Computed values

With WC, we obtain for zinc-blende CdTe in F-43m (-2% biaxial strain in the (111) plane) a volume of 33 Å³ per atom. In experiments on unstrained CdTe (F-43m), the volume is 34.01 Å³/atom (diffraction).
With hybrid DFT (HSE06), we obtain for Ta4W in R-3m a calculated VBM–CBM gap of 0.0 eV.
With PBEsol+D3(BJ)+U, we obtain for SrZnO2 in R-3m a calculated minimum direct energy gap of 2.857 eV. As measured, SrZnO2 (Pnma) has a band gap of 3.95 eV (nanostructure, optical absorption edge).
Calculations on LiSbSe2 in R-3m with DFT (PBEsol) yield a bulk modulus K of 43 GPa.